DFT results

FeMnB₂ in Amm2, +4.5% biaxial strain in the (001) plane, other dimensions held
functional: MACE-MPA-0 (machine-learned potential)
remark: without LO-TO splitting
maximum zone-center phonon frequency (no LO-TO splitting): 623 cm⁻¹

Sn₃S₂Se₄ in Cm, +1% biaxial strain in the (001) plane
functional: rVV10
remark: without LO-TO splitting
maximum zone-center phonon frequency (no LO-TO splitting): 272 cm⁻¹

TiSrO₃ in R-3
functional: DFT (r2SCAN)
remark: without LO-TO splitting
maximum zone-center phonon frequency (no LO-TO splitting): 701 cm⁻¹
experiment: TiSrO3 (cubic perovskite, Pm-3m): highest zone-centre phonon = 546 cm⁻¹ (earlier experimental reports)

Al₂ZnMgSr in Imm2
functional: SevenNet-l3i5 (machine-learned potential)
remark: without LO-TO splitting
maximum zone-center phonon frequency (no LO-TO splitting): 260 cm⁻¹

RhRuMnGe in F-43m
functional: DFT (r2SCAN)
remark: without LO-TO splitting
maximum zone-center phonon frequency (no LO-TO splitting): 254 cm⁻¹

ZrTi3Si4 in Cm
functional: MACE-MPA-0 (machine-learned potential)
remark: without LO-TO splitting
maximum zone-center phonon frequency (no LO-TO splitting): 420 cm⁻¹

AlAuS₂ in C2/c, +0.75% biaxial strain in the (001) plane
functional: DFT (PBEsol)
remark: without LO-TO splitting
maximum zone-center phonon frequency (no LO-TO splitting): 450 cm⁻¹

ordered In₀.₅Ga₀.₅As₀.₂₅Sb₀.₇₅ in Pmm2
functional: DFT (r2SCAN)
remark: without LO-TO splitting
maximum zone-center phonon frequency (no LO-TO splitting): 225 cm⁻¹